Computed values

## MoSe3 [P21/c]
HSE06 hybrid DFT results
theoretical E_gap: 0.00 eV

## Ru2Cu3PtAl6 [P4/mmm]
HISS results
average DOS within approximately ±0.4 eV of the Fermi level: 0.205 states/eV per atom

## Cs2LiMnH6 [P-3m1]
DFT (PBEsol) results
remark: without LO-TO splitting
highest-frequency Γ mode without LO–TO splitting: 1592 cm^-1

## gallium phosphate [C2/m]
DFT (PBEsol) results
theoretical smallest valence-to-conduction band gap at the same k-point: 3.810 eV
lab value: GaPO4 (P3121): band gap 7.1 eV

## RuSn2 [P4/mmm]
MACE-MPA-0 (machine-learned potential) results
atomic volume: 21.0 Å³/atom
lab value: RuSn2 (I4/mcm): volume 19.37 Å³/atom (diffraction)

## TaMo3Se7Te [P3m1]
rev-vdW-DF2 results
average DOS within approximately ±0.4 eV of the Fermi level: 0.260 states/eV per atom

## Hf3TaAl2C2 [P-3m1], P-3m1-ordered, unlike-pair fraction 0%
PET-OMAD-S (machine-learned potential) results
energy relative to the ordered P3m1 structure: 8.385 meV/atom

## Ir7In [Fm-3m]
DFT (PBEsol) results
ΔHf: 0.04 eV per atom

## VPd6In [P4/mmm], at a pressure of 5 GPa
rVV10 results
atomic volume: 15.4 Å³/atom

## FeSbTe [P21/c]
HSE06 hybrid DFT results
theoretical E_gap: 0.81 eV

## CsRbBi3 [Fmmm]
optB86b-vdW results
average DOS within approximately ±0.2 eV of the Fermi level: 0.243 states/eV per atom

## UPd2Sn2 [I4/mmm]
DFT-LDA results
atomic volume: 20.5 Å³/atom